Computed values

When α-Bi2O2(SeO3) is calculated with DFT (PBEsol), the mean atomic volume is 15.9 Å^3/atom. When it is measured, the volume is 15.91 Å³/atom (293 K, diffraction).
We ran MACE-MPA-0 (a learned potential that was trained on PBE), at its own relaxed structure and not DFT's on wurtzite CdSe and found that its mean atomic volume is 30.3 Å^3/atom. As measured, it has a volume of 28.05 Å³/atom (diffraction).
When Ce15B8N25 (space group R-3c, #167) is calculated with DFT (PBE), the mean atomic volume is 12.6 Å^3/atom. Measurements on it find a volume of 13.38 Å³/atom (diffraction).
We ran rev-vdW-DF2 on WOF4 (space group P-1) and found that its mean atomic volume is 14.9 Å^3/atom. When WOF4 (C2/m) is measured, the volume is 14.86 Å³/atom (diffraction).
When bowieite (Rh2S3) is calculated with r²SCAN0, the mean atomic volume is 15.4 Å^3/atom. Experimentally, it has a volume of 15.54 Å³/atom (diffraction).
We ran HSE06+D3 on UO (space group Fm-3m) and found that its mean atomic volume is 14.0 Å^3/atom. When UO (Fm-3m) is measured, the volume is 14.89 Å³/atom (diffraction).
When haydeeite (Cu3Mg(OH)6Cl2) is calculated with vdW-DF-cx, the mean atomic volume is 10.6 Å^3/atom. As measured, it has a volume of 10.88 Å³/atom (293 K, diffraction).
We ran revPBE+D3 on monoclinic Cu6Sn5 and found that its mean atomic volume is 17.1 Å^3/atom. When it is measured, the volume is 17.78 Å³/atom (diffraction).